First-principles data

1. TaNbC2 in C2/m: SevenNet-0 (machine-learned potential) bulk modulus 303 GPa
2. scheelite-type SrMoO4 in I41/a, (001) surface, 12.2 Å film: PBE0@PBE calculated band gap 6.21 eV
3. (010)-oriented Al4GaAs5 surface in No. 8, 6.0 Å film: r²SCAN CBM depth below vacuum 4.92 eV
4. Al2TeSe, freestanding sheet: HSEsol (remark: doubtful) CBM depth below vacuum 3.71 eV
5. (101)-oriented ThCr2Si2-type Co2LaP2 surface in No. 139, 7.1 Å film: r²SCAN net magnetization 0.00 μ_B/atom
6. (010)-oriented Al2CuRh surface in No. 12, 5.7 Å film: PET-MAD-S 1.6 (machine-learned potential) surface energy 1.77 J m⁻²
7. wurtzite boron monoarsenide in No. 186, neutral vacant B site, 36-atom cell, B-rich: LDA (remark: doubtful: it includes the strain energy of another functional's geometry) E_form 2.26 eV
8. Pt2SSe2Te in No. 156, neutral vacant Pt site (next to 3 S and 3 Te), 24-atom cell: r²SCAN+D3(BJ) density of states within about 0.4 eV of the Fermi energy 0.371 states/eV per atom
9. Al2SeS, substitutional Br impurity at the Se site in a sheet, 1 in 9: PBE+D3(BJ) (remark: doubtful: it includes the strain energy of another functional's geometry) substitution energy 0.79 eV
10. (0001)-oriented PbTl3 surface in No. 194, 8.4 Å film: LDA surface energy 0.36 J m⁻²
11. (110)-oriented PbZnMnTi surface in No. 25, 7.1 Å film: PBEsol (remark: doubtful) net magnetization 0.63 μ_B/atom
12. cubic HfO2 in Fm-3m: MACE-MPA-0 (machine-learned potential) atomic volume 10.9 Å³ per atom; vs observed: volume = 11.15 Å³/atom (diffraction)
13. (11-20)-oriented AgCo surface in No. 187, 5.4 Å film: CHGNet 0.3.0 (machine-learned potential) surface energy 0.69 J m⁻²
14. Sb2Se2Te in No. 160, substitutional Bi impurity at the Te site, 25% Bi: LDA calculated maximum gap around the Fermi energy 0.245 eV, calculated ε(lowest unoccupied) − ε(highest occupied) 0.000 eV
15. WTi in No. 65: PBE density of states within about 0.4 eV of the Fermi energy 1.196 states/eV per atom
16. (001)-oriented Pd2Pt3 surface in No. 12, 8.7 Å film: EAM (force field) surface energy 2.03 J m⁻²
17. Al2InAs3 in No. 119: PBEsol highest Γ-point phonon frequency of the simulation cell 367.5 cm⁻¹
18. BiBa3Na3P2 in No. 174: r²SCAN ΔHf -0.95 eV per atom
19. MgZnSnSiO6 in R3: PBEsol a-axis length 5.071 Å, c 13.71 Å, density 5.426 g/cc, mean NN distance 1.879 Å, mean Zn–neighbor distance (3 nearest neighbors) 1.970 Å, mean Mg–neighbor distance (3 nearest neighbors) 2.061 Å
20. L12 Pd3Fe: LDA density of states within about 0.4 eV of the Fermi energy 1.098 states/eV per atom, spin polarisation near the Fermi level -44.23 %, largest atomic spin magnetic moment 3.247 Bohr magnetons; vs observed: ordered moment = 3.1 μB (Cu3Au type, for Fe, atomically ordered, neutron diffraction)
21. (001)-oriented rock salt caesium bromide surface, 10.8 Å film: r²SCAN valence band maximum below the vacuum level 5.92 eV; vs observed: CsBr (Pm-3m): ionisation energy = 7.29 eV (photoelectric threshold)
22. TiO in P63/mmc: RPBE density of states within about 0.4 eV of the Fermi energy 0.435 states/eV per atom
23. (110)-oriented CsCl-type YMg surface, 13.4 Å film: PBE surface energy 0.96 J m⁻²
24. Ge3Si3N8 in No. 5: r²SCAN calculated maximum gap around the Fermi energy 3.167 eV, calculated ε(lowest unoccupied) − ε(highest occupied) 3.167 eV
25. PbGeCSi in No. 156: PBE density of states within about 0.4 eV of the Fermi energy 0.166 states/eV per atom
26. (11-20)-oriented aluminum(III) oxide surface in No. 148, 9.6 Å film: PBE0@PBE calculated Eg (direct) 6.222 eV; vs observed: bulk Al2O3 (α (sapphire), R-3c): band gap = 8.8 eV
27. (100)-oriented IrRhO4 surface in No. 65, 6.4 Å film: r²SCAN density of states within about 0.2 eV of the Fermi energy 0.806 states/eV per atom
28. (110)-oriented hafnium(IV) silicate surface in No. 141, 4.7 Å film: HSE06@PBE CBM depth below vacuum 3.42 eV
29. (111)-oriented fcc gold surface, 7.1 Å film: PBE+D4 surface energy 1.27 J m⁻²; vs observed: Au (Fm-3m): mean surface energy = 1.41 J/m² (near melting point)
30. (110)-oriented RhCo surface in No. 123, 3.8 Å film: LDA net magnetization 0.95 μ_B/atom
31. (110)-oriented InAu surface in No. 123, 8.0 Å film: PET-OMAD-S (machine-learned potential) surface energy 0.47 J m⁻²
32. In3GaN4 in Cm, (010) surface, 3.4 Å film: PBEsol surface energy 1.18 J m⁻²